At the MS2 level, ordered Sc0.5In0.5N (P4/mmm) shows an average volume per atom of 12 Å³/atom.
According to GFN1-xTB (tight binding), hcp Ru (P63/mmc) (at 6 GPa) has an average volume per atom of 14 Å³/atom. In the lab, Ru (P63/mmc) at ambient pressure shows a volume of 13.57 Å³/atom (diffraction).
According to DFT-LDA, LaBi3 (Pm-3m) has an average volume per atom of 29 Å³/atom.
At the RPBE level, ZrHfCAs (P3m1) shows an average volume per atom of 17 Å³/atom.
According to vdW-DF2, Heusler AlPd2Sc has an average volume per atom of 18 Å³/atom.
At the GFN1-xTB (tight binding) level, fluorite-type NiSi2 (under 15 GPa) shows an average volume per atom of 13 Å³/atom. In the lab, NiSi2 (Fm-3m) at ambient pressure shows a volume of 13.17 Å³/atom (diffraction).
According to PET-OMat-S (machine-learned potential), rhombohedral GeTe has an average volume per atom of 28 Å³/atom. When GeTe (Fm-3m) is measured, the volume is 26.81 Å³/atom (diffraction).
At the DFT (PBE) level, InHgO2 (P63/mmc) shows an average volume per atom of 17 Å³/atom.
At the DFT (PBEsol) level, Pb2CaP2 (P-3m1) shows an average volume per atom of 27 Å³/atom.
At the DFT (PBEsol) level, rock-salt CaTe (Fm-3m) (-3% biaxial strain in the (111) plane) shows an average volume per atom of 30 Å³/atom. When unstrained CaTe (Fm-3m) is measured, the volume is 31.93 Å³/atom (diffraction).
According to DFT-LDA, PbMg4Ge (P4/mmm) has an average volume per atom of 23 Å³/atom.
According to PET-MAD-S 1.6 (machine-learned potential), AlNb2C MAX phase has an average volume per atom of 15 Å³/atom.
According to PET-OMAD-S (machine-learned potential), beta-W-type InNb3 has an average volume per atom of 18 Å³/atom. Experimentally, it has a volume of 18.64 Å³/atom (diffraction).
At the DFT (PBEsol) level, breithauptite (NiSb) (P63/mmc) (uniaxial [0001] strain of +1.5%) shows an average volume per atom of 17 Å³/atom. Experimentally, unstrained NiSb (P63/mmc) has a volume of 17.22 Å³/atom (diffraction).
At the PET-OMAD-S (machine-learned potential) level, NiAs-type SnPt (under 4 GPa) shows an average volume per atom of 19 Å³/atom. In experiments on SnPt (P63/mmc) at ambient pressure, the volume is 19.91 Å³/atom (diffraction).
According to GFN1-xTB (tight binding), ordered Si0.5Ge0.25Sn0.25 (Pmm2) has an average volume per atom of 25 Å³/atom.